Crystal, Symmetry, Case, Functional, Result, experiment
trigonal Ni2LaMgP2, #164, -, SevenNet-l3i5 (machine-learned potential), polycrystalline shear modulus in the Voigt-Reuss-Hill approximation 48.29 GPa; Hill-averaged Young's modulus 128.8 GPa; elastic constant C11 218.3 GPa; elastic constant C12 101.2 GPa; elastic constant C13 98.88 GPa; elastic constant C33 148.2 GPa, -
tetragonal BaSiN2, #122, +1.6% biaxial strain in the (110) plane, GW (G0W0 from r²SCAN), computed min. direct gap 3.698 eV, "unstrained BaSiN2 (Cmce): band gap = 4.1 eV (powder, diffuse reflectance)"
tetragonal Au3CuTa4Zr4, #107, -, HSE, DOS within ~0.4 eV of E_F 0.644 states/eV per atom, -
cubic Si4C3Ge, #215, at 8 GPa, r²SCAN, DOS within ~0.2 eV of E_F 0.125 states/eV per atom, -